[the study of doping limits (r²SCAN+rVV10, against HSE06's band edges)] rock salt SnTe: n-type doping limit below the conduction-band bottom = 0.335 eV
[r²SCAN+rVV10] Sc5W2C7 (C2/m), (30-1) surface: work function = 4.28 eV
[r2SCAN meta-GGA] La-Pd-Cd compound La2Pd3Cd (No. 26), (121) facet: surface energy = 1.02 J/m2
[r2SCAN meta-GGA] VFeAs2 (Pmc21): volume = 15.5 Å³/atom
[r²SCAN+rVV10] Np3Te4 (I-43d): volume = 30.1 Å³/atom; vs measured: volume = 29.71 Å³/atom (diffraction)
[r2SCAN meta-GGA] PdRh2Se4 (C2/m), neutral Se vacancy, Se-rich: formation energy = 1.55 eV
[r²SCAN+rVV10] Ag2In2S3Te (No. 5): bulk modulus = 55 GPa
[r²SCAN+U+rVV10] Br8Mg7O18Sb10 (No. 2): exfoliation energy = 17.8 meV/Å²
[r2SCAN meta-GGA] niobium nitride Nb4N5 (No. 87), dilute limit of Ti doping: heat of solution of Ti on Nb's site = -4.01 eV, heat of solution of Ti on Nb's site at saturation = 0.41 eV, change of volume by one atom of Ti on Nb's site = -2.0 Å³, binding energy of Ti on Nb's site with a vacancy = -0.13 eV
[r2SCAN meta-GGA] pyrochlore Ir2O7Pb2: formation energy = -1.10 eV/atom
[r2SCAN meta-GGA] hafnium zirconium tin oxide HfZr2SnO8 (No. 3): volume = 12.3 Å³/atom
[r2SCAN meta-GGA] GeO5Pb3 (No. 4): volume = 17.3 Å³/atom; vs measured: volume = 16.69 Å³/atom (diffraction)
[HSE06 hybrid DFT] magnesium molybdenum oxide MgMo2O4 (No. 227): computed least direct gap = 2.62 eV, density = 5.71 g/cm³
[LDA against the same mixture relaxed again] indium tungsten oxide In6WO12 (No. 148), compare: mixture: energy in LDA above the mixture of its competing phases = 6 meV per atom
[r²SCAN+U] strontium vanadium tungsten oxide Sr16V7WO32 (No. 123): formation energy = -3.00 eV/atom
[r2SCAN meta-GGA] Y-Co-Al compound Y2Co3Al (No. 166): formation energy = -0.21 eV/atom
[r2SCAN meta-GGA] hexagonal B2Ti, spin-paired calculation: formation energy = -1.11 eV/atom; vs measured: B2Ti (hexagonal, P6/mmm): formation enthalpy = -324.1 kJ/mol
[r2SCAN meta-GGA] Li-Ag-In compound Li4Ag4In (No. 164): bulk modulus = 48 GPa
[r²SCAN+rVV10] N4Se4 (No. 15): formation energy = 0.81 eV/atom; vs measured: NSe (phase not stated): formation enthalpy = 42.3 kcal/mol (298 K)
[HSE06+D3] ordered As2Se0.75S2.25 (No. 2): volume = 21.4 Å³/atom
[r²SCAN (on a learned potential's structures, which DFT didn't relax again where its forces were small, with any size correction from that potential's own relaxations)] strontium tantalum nitride Sr2TaN3 (No. 15), ion: Cu, by: interstitial, directions: 1 (remark: here with no correction for the supercell's size): migration barrier for interstitial Cu along the easiest path = 1.37 eV
[r²SCAN+U+rVV10] Ca2NiO3Br (P4/nmm): bulk modulus = 56 GPa
[r2SCAN meta-GGA] gadolinium yttrium gallium oxide GdYGa2O6 (No. 26): volume = 11.1 Å³/atom
[r²SCAN+U+rVV10] CoCrO6Te (No. 18): net magnetic moment = 0.00 μB/atom